DFT results

formula; space group; case; measured; method; remark; result
BaV6O11; P63/mmc; -; -; PBE+D3; -; mean atomic volume 10.4 Å³/atom
scheelite-type BaWO4; I41/a; -; a = 5.615, c = 12.733 Å (powder, diffraction); LAK; -; "a-axis length 5.675 Å; c-axis length 12.757 Å"
Heusler Ni2HfAl; -; -; -; PBE+D3; -; net magnetization 0.00 μ_B/atom
erbium trichloride; No. 12; -; -; PBE0; 4f levels left out; calculated minimum direct energy gap 7.46 eV
Na3Li(SO4)2·6H2O; No. 161; -; -; BLYP; -; calculated energy band gap 4.92 eV
rock-salt silver monobromide; -; -; C44 = 7.2 GPa (rock-salt, single crystal, 300 K); vdW-DF2; -; "elastic tensor component C33 48.9 GPa; elastic tensor component C44 7.6 GPa; elastic tensor component C66 7.6 GPa"
Ta2AlC MAX phase; No. 194; -; -; PET-OMAD, harmonic, on a structure that the potential relaxed and DFT didn't; without LO-TO splitting; highest optical phonon frequency at Γ 688 cm-1
CeIn3; No. 221; -; ordered moment = 0.5 μB (cubic AuCu3 type, for Ce, neutron diffraction); SCAN; -; spin moment per Ce atom 0.96 Bohr magnetons
cubic Laves phase HoPt2; -; -; -; SCAN; -; formation enthalpy -1.33 eV per atom
ZnWO4; P2/c; -; highest zone-centre phonon = 908 cm⁻¹ (wolframite, monoclinic, powder, 300 K, Raman scattering); SCAN; without LO-TO splitting; highest optical phonon frequency at Γ 911 cm-1
chalcopyrite CuGaS2; I-42d; -; -; LAK; -; formation enthalpy -0.78 eV per atom
α-bismuth iron oxide; -; -; a = 5.58, c = 13.874 Å (rhombohedral R3c, powder, XRD Rietveld); PBE+U; -; "a-axis length 5.636 Å; c-axis length 14.127 Å"
Ba2GaSe4; P21/c; -; -; PBE0; -; formation enthalpy -1.65 eV per atom
paraelectric SbSI; Pnma; -; SbSI (phase not stated): electronic permittivity = 10 (along c, 295 K); PBE+D3; -; ε_∞ 10.9
LiGdF4; I41/a; on the r2SCAN+D3 structure; -; HSE06; on the structure from r²SCAN+D3; ε_∞ 2.24
delafossite CoPdO2; R-3m; -; a = 2.831, c = 17.746 Å (delafossite 3R, hexagonal setting, powder X-ray diffraction); AM05; -; "a-axis length 2.815 Å; c-axis length 17.617 Å"
zinc-blende aluminum monophosphide; No. 216; -; zone-centre TO phonon = 54.6 meV (300 K); RPBE; -; Γ-point TO mode frequency 420 cm-1
terbium manganite; No. 62; -; ordered moment = 3.9 μB (single crystal, for Mn, 15 K, neutron diffraction); optB86b-vdW; 4f moments left out; spin moment per Mn atom 3.01 Bohr magnetons
dolerophanite (copper(II) oxysulfate); -; -; formation enthalpy = -1.188 eV/atom (powder, 298.15 K, HCl solution calorimetry); LDA; -; formation enthalpy -1.18 eV per atom
platinum(IV) selenide; No. 164; -; -; r²SCAN-L; -; formation enthalpy -0.42 eV per atom
Heusler Ni2NbGa; No. 225; -; -; optB88-vdW; -; formation enthalpy -0.33 eV per atom
NaCl-type lithium iodide; -; -; electronic permittivity = 3.82 (square of refractive index, labelled sodium D line); BLYP; -; ε_∞ 3.79
perovskite sodium trifluoromanganate; -; -; -; r²SCANh; -; calculated minimum direct energy gap 4.49 eV
LaIr3; No. 166; -; -; PBE+D3; -; formation enthalpy -0.49 eV per atom